DFT results

compound; space group; system; theory; remark; result; experiment
SnZnSSe; -; 2D form; LDA; doubtful; electron affinity 4.9 eV; -
Cd2MgS2Se; Imm2; -; PBE; -; average volume per atom 26 Å³/atom; -
CoAlO3; R-3; at 6 GPa; PBEsol; without LO-TO splitting; highest Γ-point phonon frequency 746 1/cm; -
Zn2ScAl3O8; R-3m; -; PBEsol; -; electron effective mass m* 0.35 m_0; -
cobalt distannide; I4/mcm; -1.5% biaxial strain in the (001) plane; PET-OMat-S (machine-learned potential); without LO-TO splitting; highest Γ-point phonon frequency 219 1/cm; -
Nb6WC2N5; P3m1; -; revTPSS; -; calculated band gap Eg 0.0 eV; -
AlBNP; P-6m2; +1.5% biaxial strain in the (0001) plane; PBE+D3(BJ); -; average volume per atom 14 Å³/atom; -
Se5Te; C2; -1.5% biaxial strain in the (010) plane; PBE+D3(BJ); doubtful; directionally averaged hole effective mass (harmonic mean) 0.162 m_0; -
EuGa4; I4/mmm; +3% biaxial strain in the (001) plane; PBE; -; "lattice parameter a 4.564 angstrom; c lattice constant 10.35 angstrom; crystal density 6.639 g/cm3; mean distance to the closest neighbouring atom 2.746 angstrom; shortest Eu nearest-neighbour distance 3.450 angstrom; longest Eu bond length in the first coordination shell 3.459 angstrom"; unstrained EuGa4 (I4/mmm): a = 4.407, c = 10.635 Å
Ga2Al3; C2/m; -3.6% biaxial strain in the (001) plane; PBE; -; "N(E) within ~0.2 eV of EF 0.415 states/eV per atom; average in-plane stress (σxx + σyy)/2 (tensile > 0) -2.310 GPa"; -
SnCoPF; P4/mmm; -; PBE; -; "N(E) within ~0.2 eV of EF 0.638 states/eV per atom; average Fermi velocity 3.859 10⁵ m/s; spin polarization near EF -75.25 %; Hill shear modulus 28.77 GPa; aggregate Young's modulus Y (VRH) 74.50 GPa; elastic stiffness coefficient c11 76.79 GPa"; -
hcp osmium; -; -; PET-OMat-S (machine-learned potential); -; average volume per atom 14 Å³/atom; volume = 13.99 Å³/atom (diffraction)